formula & symmetry & system & method & remark & calculated band gap [eV] & experiment \\
\hline
In2O3(11-20) surface & No. 148 & film thickness 8.3 Å & r²SCAN+D3(BJ)-ATM & - & 1.47 & bulk In2O3 (Ia-3): band gap 2.62 eV (single crystal, indirect forbidden, optical absorption) \\
CoCrAs2(100) surface & No. 31 & film thickness 10.4 Å & DFT-r2SCAN & - & 0.00 & - \\
TiSe2 & No. 194 & atomically thin sheet, 2L & TM & - & 0.00 & TiSe2 (normal phase, 2 trilayers, P-3m1): band gap 0.05 eV (few layers, film, 2 layers, 300 K, ARPES lineshape fitting) \\
CoRe2O8 & No. 164 & atomically thin sheet, 1-layer & DFT-HSE06 & doubtful & 3.65 & - \\
Ti2MnSe3S3 & No. 8 & - & DFT-HSE06 & - & 0.00 & - \\
Ti2NbAl9(001) surface & No. 71 & film thickness 11.5 Å & DFT-HSE06 & - & 0.00 & - \\
RuRh3 & P63/mmc & (0001) surface, 4.3 Å film & DFT-HSE06 & - & 0.00 & - \\
Mg4IrRh3 & R-3m & (10-10) surface, 6.3 Å film & DFT-HSE06 & - & 0.00 & - \\
SnAs(10-10) surface & No. 194 & film thickness 10.3 Å & DFT-HSE06 & - & 0.00 & - \\
SrCuGa2Al & I-4m2 & - & MS-B86bl & - & 0.00 & - \\
CdHg5Te6 & P31m & - & mBJ & - & 0.24 & - \\
Ta2Mo2C3(010) surface & No. 12 & film thickness 7.7 Å & r²SCAN+D3(BJ) & - & 0.00 & - \\
BeTlBr3 & No. 12 & - & DFT-HSE06 & - & 4.61 & - \\
Hf4NiSn(101) surface & No. 124 & film thickness 8.4 Å & DFT-HSE06 & - & 0.00 & - \\
MgCd4O5 & - & (001) slab, thickness of about 9 Å, with substitution of the outermost Cd by Ca & DFT-HSE06 & - & 2.97 & - \\
Zr4FeGa & No. 124 & - & HISS & - & 0.00 & - \\
Mg3Pd & - & (11-20) slab, thickness of about 12 Å, with substitution of the outermost Mg by Li & rev-vdW-DF2 & - & 0.00 & - \\
Ti4Ir3 & - & (10-10) slab, with a thickness of about 13 Å & DFT-HSE06 & - & 0.00 & - \\
HfNb2Ge & - & (001) slab, about 8 Å thick, orientation given in the ordered crystal's axes, with tantalum in place of the outermost niobium & DFT-r2SCAN & - & 0.00 & - \\
SrCa2Au3 & P4/mmm & - & MS1 & - & 0.00 & - \\
hexagonal CdTe & - & - & PBEsol+D3(BJ) & - & 0.59 & CdTe (wurtzite, P63mc): band gap 1.53 eV (nanostructure, micro-photoluminescence) \\
BaIrRhP2 & I-4m2 & (100) surface, 7.8 Å film & DFT-r2SCAN & - & 0.00 & - \\
Ga-III & I4/mmm & (001) surface, 11.2 Å film & HSE12s & - & 0.00 & bulk Ga (Cmce): band gap 0 eV (a metal, no gap) \\
Ba3Au3Ag2(110) surface & No. 63 & film thickness 8.8 Å & HSE03 & - & 0.00 & - \\
Cu2Ni3Sn2(010) surface & No. 8 & film thickness 5.8 Å & HISS & - & 0.00 & - \\
MnSnSb2O8 & No. 65 & - & DFT-HSE06 & not the ground state; doubtful & 0.32 & - \\
RuCo2Ni3Al6 & No. 10 & - & DFT-PBEsol & - & 0.00 & - \\
Sc5GeS5 & C2/m & (100) surface, 11.0 Å film & HISS & - & 0.00 & - \\
SnGe(10-11) surface & No. 194 & H-passivated thin film, t = 10.9 Å & DFT-HSE06 & - & 1.12 & - \\
Ni3Sb2As2(010) surface & No. 14 & film thickness 15.9 Å & DFT-PBEsol & - & 0.00 & - \\
LaCoGe2 & Cmcm & - & DFT-HSE06 & - & 0.00 & - \\
Ti4CoGe3 & No. 140 & - & DFT-r2SCAN & - & 0.00 & - \\